crystal	symmetry	functional	result	expt.
MgSiO3	C2/m	r²SCAN	ε∞ 2.81; min ω_opt(Γ) 155 cm^-1; highest Γ-point phonon frequency including LO–TO splitting 1173 cm^-1	MgSiO3 (Pbca): electronic permittivity = 2.69 (along b, 60 K, polarised infrared reflectance)
CaSeO4	I41/a	r²SCAN	ε∞ 3.11; min ω_opt(Γ) 150 cm^-1; highest Γ-point phonon frequency including LO–TO splitting 930 cm^-1	-
Li4IrO4	I4/m	HSE06, on the structure from r2SCAN	ε∞ 3.72	-
KAl23O34	Amm2	HSE06	ε∞ 2.84; min ω_opt(Γ) 40 cm^-1; highest Γ-point phonon frequency including LO–TO splitting 1079 cm^-1	-
Y3NiBS7	P63	HSE06, on the structure from r2SCAN	ε∞ 6.64	-
MgCN2	I-42d	r²SCAN	ε∞ 2.78	-